Calculated properties

CrPd2Ru6 (space group No. 71); DFT (PBEsol); volume per atom: 13.4 Å^3/atom
CuNaS3Zr (space group No. 63), Mn substituting for Cu (Mn_Cu), 1 in every 6 substituted; HSE06 hybrid DFT; computed largest gap near E_F: 1.146 eV; computed gap between the highest occupied and lowest unoccupied levels: 0.000 eV; total spin magnetic moment of the cell: 4 μB; max. atomic spin moment m_s: 4.184 μB [experiment: undoped CuNaS3Zr (Cmcm): band gap = 1.4 eV (powder, diffuse reflectance)]
Fe3Ga2 (space group R-3m), (10-11) surface, 10.1 Å film; DFT (PBEsol); average DOS within approximately ±0.2 eV of the Fermi level: 0.776 states/eV per atom; spin polarization around the Fermi energy: -34.97 %; max. atomic spin moment m_s: 2.679 μB
KAgF5 (space group C2/m), (100) surface, 4.2 Å film; DFT (PBEsol); average DOS within approximately ±0.2 eV of the Fermi level: 0.072 states/eV per atom
Al2NiTa (space group No. 123), (110) surface, t_film = 10.0 Å; r2SCAN meta-GGA; surface formation energy: 2.03 J/m²
Al5Cu4Rh (space group No. 83); DFT (PBEsol); average DOS within approximately ±0.2 eV of the Fermi level: 0.241 states/eV per atom; Voigt–Reuss–Hill shear modulus: 56.09 GPa; polycrystalline Young's modulus (Hill): 149.4 GPa; elastic constant C11: 229.2 GPa; elastic constant C12: 77.76 GPa; elastic constant C13: 136.3 GPa
rock-salt GaTe (space group Fm-3m), B substituting for Te, 1 in 16; r2SCAN meta-GGA; average DOS within approximately ±0.4 eV of the Fermi level: 0.343 states/eV per atom
Ge2SbTe4 (space group C2/m); r2SCAN+SOC (remark: doubtful: it includes the strain energy of another functional's geometry); formation enthalpy: 0.00 eV atom⁻¹
Zr2Ge (space group P4/nmm), (001) surface, 7.7 Å film; DFT (PBEsol); vacuum work function: 3.16 eV
MgO4Ru (space group No. 13), (001) surface, t_film = 7.6 Å; r2SCAN meta-GGA; average DOS within approximately ±0.2 eV of the Fermi level: 0.491 states/eV per atom
IrLiSbSc (space group No. 216); DFT (PBEsol); effective mass of electrons: 0.84 m_e
cesium auride oxide (space group No. 194), neutral Cs monovacancy (V_Cs), supercell of 30 atoms; DFT (PBEsol); total spin magnetic moment of the cell: 0.999 μB; max. atomic spin moment m_s: 0.200 μB
AuTiZn2 (space group No. 216); PBEsol+DMFT; largest long-lived d-shell local moment in the paramagnetic state: 0.240 μB; maximum instantaneous local moment of a d shell: 1.751 μB; quasiparticle mass renormalization: 1.210
Ag2GeTe3 (space group Cmc21); SevenNet-0 (machine-learned potential); volume per atom: 32.3 Å^3/atom
AuGe2LaPd (space group No. 129), (100) surface, t_film = 6.6 Å; vdW-DF-cx; vacuum work function: 3.96 eV
Al3Pt (space group No. 62), (100) surface, t_film = 13.7 Å; DFT-LDA; average DOS within approximately ±0.2 eV of the Fermi level: 0.364 states/eV per atom
barium aluminum tantalate (space group No. 225), Ir substituting for Ta (Ir_Ta), 1 in every 4 substituted; r2SCAN meta-GGA; total spin magnetic moment of the cell: 2 μB
Ge4La3Pt2 (space group No. 12), (010) surface, t_film = 4.3 Å; r2SCAN+D3(BJ)-ATM; vacuum work function: 3.91 eV
Ti3NbN (space group Pm-3m), neutral N vacancy, 35-atom cell; HSE06 hybrid DFT; average DOS within approximately ±0.4 eV of the Fermi level: 0.522 states/eV per atom
Au3La3Pd2 (space group No. 63), (110) surface, t_film = 7.7 Å; r2SCAN+SOC (remark: doubtful: it includes the strain energy of another functional's geometry); surface formation energy: 1.12 J/m²
As2BaIrNi (space group No. 119); OFR2; average DOS within approximately ±0.2 eV of the Fermi level: 0.913 states/eV per atom
Cu3Au-type Ir3Ti, Rh substituting for Ti (Rh_Ti), 1 in every 8 substituted; DFT-LDA; average DOS within approximately ±0.4 eV of the Fermi level: 0.762 states/eV per atom
In2PdSc, (001)-oriented slab, slab thickness of about 11 Å, indexed in the ordered cell, In atoms nearest the surface replaced with Mg; HSE06 hybrid DFT; vacuum work function: 3.44 eV
delafossite silver aluminum oxide (space group No. 166), As substituting for Al (As_Al), 1 in every 16 substituted; TM (remark: doubtful: it includes the strain energy of another functional's geometry); energy of substitution: 6.50 eV